Experimentally, undoped CuGaO2 (R-3m) has a band gap of 2.55 eV (powder, optical absorption). According to GAM, a substitutional manganese impurity at the copper site in delafossite copper gallium oxide (R-3m) (dopant: Mn, 25%) (remark: doubtful: the moment doesn't fit the electron count, so bands are partly filled on this k-mesh) has a calculated widest gap near the Fermi level of 0.727 eV and a calculated gap between filled and empty levels of 0.000 eV.

In experiments on Al0.5In0.5P (alloy, F-43m), the smallest direct gap is 2.69 eV (film, 5 K). At the GGA-PBEsol level, a substitutional lead impurity at the indium site (site 1 of 2) in AlInP2 (Aem2) (site fraction 1/8) shows a calculated widest gap near the Fermi level of 0.465 eV and a calculated gap between filled and empty levels of 0.000 eV.